| Formula | Space group | Functional | Result | experiment |
|---|---|---|---|---|
| AlCu | Pmmn | PBEsol | DOS within ~0.2 eV of EF 0.253 states/eV per atom; average Fermi velocity 7.918 10⁵ m/s; intraband plasma frequency ωp (isotropic average) 6.708 eV | - |
| α-Ti | P63/mmc | WC | DOS within ~0.2 eV of EF 1.060 states/eV per atom; average Fermi velocity 2.599 10⁵ m/s; intraband plasma frequency ωp (isotropic average) 3.942 eV; intraband plasma frequency ωp (E ∥ ab) 3.912 eV; bare c-axis plasma frequency ωp,c 4.003 eV; orientation-averaged ρλ product 11.40 10⁻¹⁶ Ω m² | plasma energy 2.52 eV (Drude fit by eye to infrared optical constants) |